PBEsol predicts that AuCu₅Sn₆ [#12] has a heat of formation of -0.09 eV/atom.
PBE gives Cr₆Co₆C [#227] a unit-cell parameter a of 10.34 angstrom.
r2SCAN predicts that Hf₄ZrN₅ [#71] has a unit-cell parameter a of 3.199 angstrom, a b of 4.527 angstrom, a cell length c of 16.02 angstrom, a density of 12.53 g/cc, a mean nearest-neighbour (NN) spacing of 2.244 angstrom and a distance from hafnium to the closest atom in its first coordination shell of 2.221 angstrom.
PBE predicts that LiFeP₂O₇ [#4] ([001] axis strained uniaxially by -1%) (remark: not the ground state; doubtful) has a directionally averaged hole effective mass (harmonic mean) of 1.851 mₑ.
MACE-MPA-0+D3(BJ) (machine-learned potential) predicts that LaYAl₂O₆ [#44] has a lowest ω_opt(Γ) (< 0 if imaginary) of 58.70 cm⁻¹.
r2SCAN+SOC predicts that AlSb has a directionally averaged hole effective mass (harmonic mean) of 0.179 mₑ. As measured, it has a hole mass of 0.4 m_e (mean value).
revPBE predicts that elpasolite Rb₂NaYF₆ (remark: doubtful) has a directionally averaged hole effective mass (harmonic mean) of 5.158 mₑ.
TPSS gives Fe₇Pt₄Ni₃ [#6] (remark: doubtful: it includes the strain energy of another functional's geometry) a heat of formation of -0.15 eV/atom.
PBEsol gives Ca₃BN₂Br₃ [#155] ((0001)-plane biaxial strain: +1%) a volume per atom of 24.4 Å^3/atom.
r2SCAN+D3(BJ) gives PbGeP2 [P3m1] (remark: doubtful) a directionally averaged hole effective mass (harmonic mean) of 0.425 mₑ.
HSEsol predicts that RbScO₂ [#194] ((0001)-plane biaxial strain: -1.5%) has a calculated min. direct gap of 5.517 eV.
PBE+D4 gives AuZnGa₄ [#31] (remark: doubtful: the average over energy may be far from the value at the Fermi level itself, and can even change the other way) a DOS near E_F (about ±0.4 eV) of 0.321 states/eV per atom.
rVV10 predicts that Ge₂InSbTe₅ [#156] ([1-100] axis strained uniaxially by +3%) (remark: doubtful) has a DOS near E_F (about ±0.2 eV) of 0.310 states/eV per atom.
PBEsol predicts that CdZnO₂ [#156] has a lowest ω_opt(Γ) (< 0 if imaginary) of 63.32 cm⁻¹.
PBE gives NbMoCN [#156] (remark: without LO-TO splitting) an ω_max(Γ) of 638 cm⁻¹.
optB88-vdW gives CuInI₃Br [#8] (remark: doubtful: it includes the strain energy of another functional's geometry) a heat of formation of -0.71 eV/atom.
PBEsol gives Au3Cu5Sn8 [Pm] (+1% uniaxial strain along [001]) a maximum first-shell bond length around gold of 2.897 angstrom and a mean lateral strain ε_lat of -0.266 %.
GLLB-SC gives Mo4S6SeTe [Pm] (at 4 GPa) an electron effective mass m* of 0.67 mₑ.
GFN1-xTB (tight binding) gives β-Si₃N₄ (under +3% shear between [11-20] and [1-100]) a calculated band-gap energy of 4.85 eV. As measured, unstrained Si3N4 (amorphous) has a band gap of 5.0 eV (stoichiometric).
PBE predicts that YGaAlN3 [Cm] has a lowest ω_opt(Γ) (< 0 if imaginary) of 132.7 cm⁻¹, a direction-averaged optical dielectric constant of 5.847 and a zero-frequency electronic refractive index (directional average) of 2.418.
LDA gives ZrSSe [#156] (remark: doubtful: the gap is so narrow that the bands may be inverted) a directionally averaged hole effective mass (harmonic mean) of 0.289 mₑ.
PBE predicts that ZrAs₂ [#62] ((100)-plane biaxial strain: +3%) has a unit-cell parameter a of 6.715 angstrom, a b of 3.830 angstrom, a cell length c of 9.400 angstrom, a density of 6.624 g/cc, a mean nearest-neighbour (NN) spacing of 2.779 angstrom and a distance from arsenic to the closest atom in its first coordination shell of 2.638 angstrom. Experimentally, ZrAs2 (orthorhombic PbCl2-type, Pnma) has a = 6.801, b = 3.688, c = 9.033 Å (Pnma setting, quoted from earlier crystallographic work, on the paper's own axes).
PET-OMat-S (machine-learned potential) predicts that TaZrRuN₃ [#174] has a heat of formation of -0.53 eV/atom.
HSE06@PBE predicts that Ba₂F₃Cl [#160] has a calculated band-gap energy of 7.45 eV.